| crystal | symmetry | case | theory | remark | maximum zone-center phonon frequency (no LO-TO splitting) [cm^-1] | experimental value |
|---|---|---|---|---|---|---|
| CaY2Cu | P4/mmm | - | SevenNet-0 (machine-learned potential) | without LO-TO splitting | 136 | - |
| CuAsSe | Pnma | - | r²SCAN | without LO-TO splitting | 263 | - |
| FePtNi10 | C2/m | -2.4% uniaxial strain along [010] | GGA-PBEsol | without LO-TO splitting | 305 | - |
| Ga3PSb2 | I-4m2 | at 1 GPa | r²SCAN | without LO-TO splitting | 328 | - |
| BeCd2Se3 | P3m1 | - | PET-OMat-S (machine-learned potential) | without LO-TO splitting | 526 | - |
| Zn2SSe | I41/amd | at 2 GPa | SevenNet-l3i5 (machine-learned potential) | without LO-TO splitting | 241 | - |
| ordered ScNiGe0.5Si0.5 | P-6m2 | - | r²SCAN | without LO-TO splitting | 362 | - |
| chalcostibite CuSbS2 | Pnma | -1.6% biaxial strain in the (001) plane | r²SCAN | without LO-TO splitting | 349 | CuSbS2 (chalcostibite, Pnma): highest zone-centre phonon = 335 cm⁻¹ (film, Raman) |
| HgMnSe2 | R3m | - | GGA-PBEsol | not the ground state; without LO-TO splitting | 221 | - |
| BClBrI | P2_1/m | at 3 GPa | DFT-LDA | without LO-TO splitting | 890 | - |
| ordered Mg0.75Hg0.25Te | P-43m | +3% uniaxial strain along [001] | PET-OMat-S (machine-learned potential) | without LO-TO splitting | 259 | - |
| Ca2AgInSe4 | I-42m | - | r²SCAN | without LO-TO splitting | 221 | - |
| Zn2SiO4 phase III | - | -0.5% biaxial strain in the (010) plane | GGA-PBEsol | without LO-TO splitting | 999 | - |
| HfZrN2O | I4mm | at 9 GPa | GGA-PBEsol | without LO-TO splitting | 845 | - |
| SrAlPd2Ga | I-4m2 | - | PET-OMAD-S (machine-learned potential) | without LO-TO splitting | 259 | - |
| HfSSe | P3m1 | - | r²SCAN+D3(BJ) | without LO-TO splitting | 324 | - |
| 4H-ZnS | P63mc | at 5 GPa | GGA-PBEsol | without LO-TO splitting | 364 | ZnS (F-43m) at ambient pressure: highest zone-centre phonon = 277 cm⁻¹ (Raman scattering at room temperature) |
| RhSn2 | Fm-3m | - | SevenNet-0 (machine-learned potential) | without LO-TO splitting | 116 | - |
| AuAsO2 | P2_1/m | -1.6% biaxial strain in the (001) plane | GGA-PBEsol | without LO-TO splitting | 641 | - |
| CaAgZnSi2 | I-4m2 | +3% biaxial strain in the (001) plane, other dimensions held | DFT-LDA | without LO-TO splitting | 441 | - |
| HfTi2IrAu2Al3 | Amm2 | - | SevenNet-0 (machine-learned potential) | without LO-TO splitting | 337 | - |
| CaPbSO6 | P312 | - | vdW-DF2 | without LO-TO splitting | 627 | - |
| LaRh2B2O | I4/mmm | +1.5% shear strain between [110] and [001] | HSE | without LO-TO splitting | 636 | - |
| ScAlCl6 | C2 | - | rVV10 | without LO-TO splitting | 377 | - |
| Rb2ZrCl6 | P-3m1 | - | r²SCAN | without LO-TO splitting | 327 | - |
| Sc2ZnO4 | R3m | - | r²SCAN+D3(BJ)-ATM | without LO-TO splitting | 669 | - |
| CsO | Immm | - | GGA-PBEsol | without LO-TO splitting | 837 | highest zone-centre phonon = 742 cm⁻¹ (by Raman scattering) |
| CaAlBiO | P6_3mc | - | r²SCAN | without LO-TO splitting | 780 | - |
| FrBiCl6 | R-3 | - | SOGGA | without LO-TO splitting | 277 | - |
| MnTiF6 | Fm-3m | - | r²SCAN | without LO-TO splitting | 640 | - |
| MgSiO3 | R32 | at 2 GPa | GGA-PBEsol | without LO-TO splitting | 823 | MgSiO3 (R-3) at ambient pressure: highest zone-centre phonon = 802 cm⁻¹ (powder, 293 K, Raman spectroscopy) |
| Zn3HfTi2N6 | C2/m | - | r²SCAN | without LO-TO splitting | 682 | - |